Calculations on LuScGa6N8 (C2/m) with r2SCAN meta-GGA yield a ρ_calc of 7.552 g/cm3, a mean nearest-neighbour (NN) spacing of 2.058 Å, a cell parameter a of 9.472 Å, a lattice parameter b of 4.446 Å, a unit-cell parameter c of 8.862 Å and a lattice angle β of the conventional cell of 117.9 degrees.

With DFT (PBE), we obtain for zinc-blende cadmium selenide (F-43m, #216) (at 6 GPa) a computed bandgap energy of 0.7 eV. When CdSe (sphalerite, F-43m) at ambient pressure is measured, the band gap is 1.7 eV (300 K, direct).

With DFT-LDA, we obtain for TiSi3Ge4 (P-43m) a lowest optical-branch frequency at the BZ center (negative for an imaginary mode) of 67.57 cm^-1.

With DFT (PBE), we obtain for SnZrO3 (Pm-3m) a computed minimum direct band gap of 1.744 eV.

Calculations on SiO2 (silica) (P6_222, #180) (+2% biaxial strain in the (10-10) plane) with r2SCAN meta-GGA (remark: doubtful) yield a strain energy Es of 7.240 meV per atom.

With DFT (PBE), we obtain for cubic barium fluoride (Fm-3m, #225) (-3% biaxial strain in the (110) plane) a mean in-plane stress σ∥ (positive = tensile) of -2.962 GPa.

With AM05, we obtain for V3O4 (Fd-3m) (-2.4% biaxial strain in the (001) plane) an average DOS within approximately ±0.4 eV of the Fermi level of 0.873 states/eV per atom, a spin polarisation in the vicinity of the Fermi level of 58.29 % and a largest local magnetic moment (spin contribution) of 2.166 μ_B.

Calculations on WMoSe4 (P-6m2) (+2% biaxial strain in the (0001) plane) with GW (G0W0@PBE) yield a computed bandgap energy of 1.2 eV. Experimentally, Mo0.5W0.5Se2 (monolayer, P63/mmc) has an optical gap of 1.57 eV (monolayer, 300 K, photoluminescence).

With PET-OMat-S+D3(BJ) (machine-learned potential), we obtain for MgSe2O5 (magnesium diselenite) (C2/c, #15) (+2.4% uniaxial strain along [001]) a volume of 14 A^3/atom.

With DFT (PBEsol), we obtain for Ba2O9SrZr3 (Cmmm, #65) a ρ_calc of 5.971 g/cm3, a mean nearest-neighbour (NN) spacing of 2.249 Å, a cell parameter a of 5.894 Å, a lattice parameter b of 17.67 Å, a unit-cell parameter c of 4.166 Å and an average Zr-site bond length (6 nearest neighbors) of 2.083 Å.

Calculations on PbTi2SnO6 (P4/mmm) (at 6 GPa) with SevenNet-l3i5 (machine-learned potential) (remark: without LO-TO splitting) yield a highest phonon wavenumber at q = 0 (without LO–TO splitting) of 721 cm^-1.

With DFT (PBEsol), we obtain for rutile magnesium fluoride (P4_2/mnm, #136) (on the lattice of CoF2) a bulk modulus B of 86 GPa. Measurements on unstrained MgF2 (TiO2 type, P42/mnm) find a bulk modulus of 101 GPa.